Q: What does DFT-LDA give for Zr₃Ir₂PdAl₃ (space group #189) (remark: doubtful: it includes the strain energy of another functional's geometry)?
A: The formation energy per atom is -0.9 eV atom⁻¹.

Task: estimate the MACE-MPA-0 (machine-learned potential) result for Al₈As₃Sb₅ (space group #160) (R3m ordering, 38% unlike pairs).
Answer: formation energy per atom -0.3 eV atom⁻¹

Task: estimate the DFT (r2SCAN) result for Sc₅Bi (space group #65).
Answer: formation energy per atom -0.3 eV atom⁻¹

Q: What does SevenNet-l3i5 (machine-learned potential) give for Ir₃NiCu₂ (space group #99)?
A: The formation energy per atom is 0.1 eV atom⁻¹.

Task: estimate the DFT (r2SCAN) result for yttrium tantalate (YTaO₄) (space group #4).
Answer: formation energy per atom -3.5 eV atom⁻¹
In the lab, YTaO4 (M' monoclinic, P2/c) shows a formation enthalpy of -2067 kJ/mol, or -3.571 eV/atom (powder, 298 K, oxide melt solution calorimetry with literature oxide enthalpies).

Q: What does DFT (PBEsol) give for KErS₂ (space group #194)?
A: The formation energy per atom is -1.8 eV atom⁻¹.

Q: What does vdW-DF-cx give for Sr₄Ti₄O₁₁ (space group #38) (remark: doubtful: it includes the strain energy of another functional's geometry)?
A: The formation energy per atom is -3.5 eV atom⁻¹.

Task: estimate the SCAN result for Au2CdZn (space group P4/mmm) (started as Cmmm) (remark: doubtful: it includes the strain energy of another functional's geometry).
Answer: formation energy per atom -0.2 eV atom⁻¹

Task: estimate the DFT (PBEsol) result for B₆Sb (space group #166).
Answer: formation energy per atom 0.0 eV atom⁻¹

Task: estimate the hybrid DFT (HSE06) result for RbAuTeSe₂ (space group #15) (remark: doubtful: it includes the strain energy of another functional's geometry).
Answer: formation energy per atom -0.5 eV atom⁻¹

Q: What does DFT (PBEsol) give for MgCdHgTe3 (space group C2221)?
A: The formation energy per atom is -0.4 eV atom⁻¹.

Q: What does DFT-LDA give for Nb₃Cr₃Ge₂ (space group #155) (remark: doubtful: it includes the strain energy of another functional's geometry)?
A: The formation energy per atom is -0.2 eV atom⁻¹.